First-principles data

Q: What does HSE give for Sn3GeS4 (Pm)?
A: The calculated bandgap is 1.1 eV.
Experiment gives Ge0.25Sn0.75S (Pnma) a band gap of 1.27 eV (nanostructure, diffuse reflectance).

Task: estimate the r2SCAN+rVV10 result for Cs3Ru2Cl9 (P63/mmc, no. 194).
Answer: n-type DOS effective mass 15 m_e, effective density of states in the conduction band at 300 K 1.4e+21 cm⁻³, energy separation between the two lowest conduction bands 0.00 eV, effective hole mass 12 m_e, DOS effective mass m*_DOS (holes) 12 m_e and effective density of states in the valence band at 300 K 9.9e+20 cm⁻³

Q: What does r²SCAN give for CaAu8Al4 (I4/mmm, no. 139)?
A: The formation enthalpy is -0.5 eV/atom.

Q: What does r²SCAN give for ZrMoAl6 (P4/mmm)?
A: The real part ε_1 of the complex permittivity for 633 nm light is 8.4 and the Im(ε) at 633 nm is 24.

Task: estimate the r²SCAN result for SrAcPt2 (Amm2, no. 38).
Answer: ρλ product along the least favorable axis 21.0 ×10⁻¹⁶ Ω m²

Q: What does r²SCAN give for BaCaSn2O6 (Pmn21, no. 31)?
A: The hole effective mass along [010] is 2.6 m_e, the c-axis hole effective mass is 3.5 m_e and the m*_h,a is 6.4 m_e.

Task: estimate the r²SCAN result for LaYbS3 (Pnma, no. 62).
Answer: average QTAIM charge of La 1.97 e, average QTAIM charge of Yb 1.86 e and average QTAIM charge of S -1.27 e

Q: What does r²SCAN give for Cs2GeF4 (P21/m)?
A: The occupation n_2p per F atom is 5.7 and the mean energy of the filled fluorine 2p states measured from the valence band edge is -2.52 eV.

Task: estimate the r²SCAN result for NiRh2Pt (I-4m2, no. 119).
Answer: unscreened Drude plasma frequency ħω_p 5.48 eV, minimum Drude plasma frequency over polarization directions 4.49 eV, plasmonic quality factor −ε_1/ε_2 at 633 nm 0.91, solar absorptance α_s (opaque) 22 %, visible light transmission (VLT) through a 10 nm film 12 % and width of the hyperbolic frequency range 0.00 eV

Q: What does r²SCAN give for monoclinic silver carbonate?
A: The elastic constant C11 is 61.7 GPa, the elastic constant C12 is 44.3 GPa, the elastic constant C13 is 56.4 GPa, the elastic constant C22 is 165 GPa, the elastic constant C23 is 96.6 GPa and the elastic constant C33 is 129 GPa.

Q: What does r²SCAN give for Ti2IrPd (P4/mmm)?
A: The real part ε_1 of the complex permittivity for 633 nm light is -1.1 and the Im(ε) at 633 nm is 21.

Task: estimate the r2SCAN+rVV10 result for magnesium telluride (P4/nmm, no. 129).
Answer: distance to the convex hull 96 meV atom⁻¹, cohesive energy (E_coh) 3.09 eV/atom, volumetric mass density 4.01 g/cm^3 and E_form (SOC) -0.924 eV/atom
In experiments on MgTe (phase not stated), the cohesive energy is 2.86 eV per atom (heats of formation) and the formation enthalpy is -50 kcal/mol, or -1.08 eV/atom (298 K). In experiments on MgTe (wurtzite, P63mc), the density is 3.85 g/cm³.